We ran DFT-PBEsol on the (001) facet of Hf$_3$C$_2$N (Immm) (4.8 Å slab) and found that its WF is 3.81 eV.
When the (100) facet of CoAgAl (I4mm) (7.3 Å slab) is calculated with DFT-PBEsol, the WF is 4.14 eV.
We ran DFT-PBE on the (100) surface of NbMoAs2 (Imm2) (5.0 Å film) and found that its WF is 4.46 eV.
In the lab, the (111) surface of Au (Fm-3m) shows a work function of 5.3 eV (single crystal, (111) face). When the (111) facet of Au (14.2 Å slab) is calculated with DFT-PBEsol, the WF is 5.32 eV.
When the (100) facet of In$_4$GaTe$_5$ (C2/m) (6.2 Å slab) is calculated with DFT-PBEsol, the WF is 4.16 eV.
We ran vdW-DF-C09 on an atomically thin sheet of InSbSe$_3$ (C2/m) (2L) and found that its WF is 5.57 eV.
We ran DFT (LDA) on the (001) facet of WMoC (P2$_1$/c) (12.1 Å slab) and found that its WF is 4.16 eV.
When the (11$\bar{2}$0) facet of PtCuAl$_3$ (P3m1) (8.4 Å slab) is calculated with DFT-PBE, the WF is 4.64 eV.
When the (010) facet of TiTaW$_2$ (Cmm2) (4.5 Å slab) is calculated with DFT-r2SCAN, the WF is 4.69 eV.
When the (010) facet of TiVO$_4$ (Cmmm) (13.0 Å slab) is calculated with DFT-PBEsol, the WF is 5.31 eV.
When an atomically thin sheet of ScInSe$_3$ (P3m1) (2L) is calculated with rev-vdW-DF2 (remark: doubtful: the k-mesh, or the interpolation on it, may be too coarse), the WF is 4.08 eV.
When an atomically thin sheet of WVSe$_3$S is calculated with DFT-r2SCAN (remark: doubtful), the WF is 5.43 eV.
When the (110) facet of MoReS$_2$Te$_2$ (Imm2) (5.1 Å slab) is calculated with rev-vdW-DF2, the WF is 4.75 eV.
We ran DFT-PBEsol on a (110) slab of Al$_2$Cu (≈8 Å thick, Al → In substitution at the outermost Al sites) and found that its WF is 4.30 eV.
We ran WC on a (001) film of NiCu4 (about 11 Å thick ({311} on the underlying cubic axes), with Ag for the outermost Cu) and found that its WF is 4.30 eV.
When the (110) facet of B2 LiPd (8.3 Å slab) is calculated with DFT-PBE, the WF is 3.87 eV.
We ran PBE+D3(BJ) on a sheet of Nb2CS2 (R-3m) (2 layers) and found that its WF is 5.55 eV.
We ran DFT-PBEsol on the (111) facet of Pt$_3$Au (Pm$\bar{3}$m) (11.6 Å slab) and found that its WF is 5.90 eV.
We ran DFT-PBE on the (110) surface of PtPdZn2 (Cmcm) (10.4 Å film) and found that its WF is 4.73 eV.
We ran PW91 on the (100) facet of Co$_2$GeSi (P2$_1$) (4.5 Å slab) and found that its WF is 4.43 eV.
Experiment gives TaSi2 (P6422) a work function of 4.75 eV. We ran DFT-PBEsol on the (001) facet of TaSi$_2$ (Fddd) (6.5 Å slab) and found that its WF is 4.48 eV.
We ran DFT-r2SCAN on an atomically thin sheet of Sn$_2$Ge$_2$Se$_5$O$_3$ and found that its WF is 5.44 eV.
We ran DFT-PBEsol on a (110) slab of In (slab thickness of about 15 Å) and found that its WF is 3.94 eV.
We ran DFT (LDA) on the (010) facet of HfNb$_2$TiC$_4$ (C2/m) (6.3 Å slab) and found that its WF is 4.16 eV.
We ran DFT-r2SCAN on the (001) facet of W$_2$MoSi$_6$ (C222) (6.6 Å slab) and found that its WF is 4.15 eV.
When the (110) facet of Fe$_3$Sn (Fm$\bar{3}$m) (8.4 Å slab) is calculated with DFT-PBEsol, the WF is 4.60 eV.
When Bi (rhombohedral, R-3m) is measured, the work function is 4.34 eV. We ran DFT-PBEsol on the (11$\bar{2}$0) facet of rhombohedral Bi (R$\bar{3}$m) (13.6 Å slab) and found that its WF is 4.04 eV.
When the (001) facet of ZrB$_{12}$ (Fm$\bar{3}$m) (11.1 Å slab) is calculated with DFT (LDA), the WF is 5.48 eV.
When the (010) facet of TaNbAsP (Imm2) (6.8 Å slab) is calculated with DFT-PBEsol, the WF is 4.73 eV.
When the (110) facet of Ni$_3$Sn$_2$Sb$_2$ (C2/m) (11.3 Å slab) is calculated with DFT-r2SCAN, the WF is 4.47 eV.
When the (10$\bar{1}$0) facet of Li$_5$Bi (R32) (7.6 Å slab) is calculated with DFT-PBEsol, the WF is 2.49 eV.
We ran DFT-PBE on the (101) surface of BaMn2As2 (I4/mmm) (11.2 Å film) (remark: not the ground state) and found that its WF is 3.79 eV.